Calculated properties

formula; symmetry; experimental value; method; remark; result
BaNd2CoO5; Immm; ordered moment 3.08 μB (for Co, 1.5 K, neutron powder diffraction); HSE06 hybrid DFT; 4f moments left out; sizes of the largest moments within atomic spheres (Co) 2.50 μB
triclinic Ba10Cu5O17; P-1; -; HSE06 hybrid DFT; -; "sizes of the largest moments within atomic spheres (Cu) 0.74 μB; sizes of the largest moments within atomic spheres (O) 0.33 μB"
monoclinic Ca2CoNpO6; P21/c; -; HSE06 hybrid DFT; -; "sizes of the largest moments within atomic spheres (Co) 2.60 μB; sizes of the largest moments within atomic spheres (Np) 1.13 μB"
monoclinic BaAgCdCl6; C2; -; HSE06 hybrid DFT; -; "sizes of the largest moments within atomic spheres (Ag) 0.43 μB; sizes of the largest moments within atomic spheres (Cl) 0.12 μB"